crystal  symmetry  system  method  remark  result  observed
TiCo2Si2  I4/mmm, No. 139  -  r2SCAN meta-GGA  without LO-TO splitting  highest-frequency Γ mode without LO–TO splitting 560 cm^-1  -
HfMoGe2  R-3m  -  PET-MAD-S 1.6 (machine-learned potential)  -  Hill shear modulus 46.25 GPa; VRH-averaged elastic modulus E 125.1 GPa; elastic tensor component C11 193.9 GPa; elastic tensor component C12 91.17 GPa; elastic tensor component C13 132.9 GPa; elastic tensor component C33 171.7 GPa  -
Pt2PdGa  P4/mmm  -  TM  -  V/N 14.6 A^3/atom  -
MnFePtGa  F-43m  -  BLYP  -  formation energy from the elements -0.20 eV atom⁻¹  -
antifluorite Mg2Ge  -  -  DFT (PBEsol)  -  Hill shear modulus 42.79 GPa; VRH-averaged elastic modulus E 101.3 GPa; elastic tensor component C11 113.0 GPa; elastic tensor component C12 23.71 GPa; elastic tensor component C44 41.61 GPa; VRH Poisson's ratio 0.184  shear modulus = 46.9 GPa (single crystal, isotropic average of measured single-crystal elastic constants), C11 = 118 GPa (single crystal, 298 K, adiabatic), C12 = 23 GPa (sound velocities), C44 = 47 GPa (single crystal, 298 K, adiabatic)
YSeO3F  P21/m  +1.5% uniaxial strain along [100], other dimensions held  DFT (PBEsol)  without LO-TO splitting  highest-frequency Γ mode without LO–TO splitting 838 cm^-1  -
CdAg2GeTe4  I-42m, No. 121  -  DFT (PBEsol)  -  Hill shear modulus 14.11 GPa; VRH-averaged elastic modulus E 38.47 GPa; elastic tensor component C11 58.90 GPa; elastic tensor component C12 40.85 GPa; elastic tensor component C13 41.24 GPa; elastic tensor component C33 56.98 GPa  -
c-BP  -  (111) in-plane biaxial strain of -2.4%  GFN1-xTB (tight binding)  -  strain energy 18.80 meV atom⁻¹; mean in-plane stress σ_∥ (positive = tensile) -10.97 GPa  -
BFCl2  Cmcm, No. 63  under an applied pressure of 1.5 GPa  HSE06+D3  -  lattice parameter along the a axis 5.865 Å; b 5.256 Å; cell length c 10.56 Å; mass per unit volume 2.055 g/cm³; avg. NN distance r_NN 1.523 Å; shortest bond length from B to its first coordination sphere 1.319 Å  -
Ag2CaGeS4  I222, No. 23  under uniaxial strain of +0.75% in the [100] direction  r2SCAN meta-GGA  -  minimum optical phonon frequency ω_min at the Γ point (imaginary modes negative) 51.62 cm^-1  -
Cd2ZnS3  P-3m1, No. 164  -  r2SCAN+D3(BJ)-ATM  doubtful  static dielectric constant ε_0 46.6  -
Sn4N4At3Br  Fmm2  -  r2SCAN+D3(BJ)  -  V/N 24.4 A^3/atom  -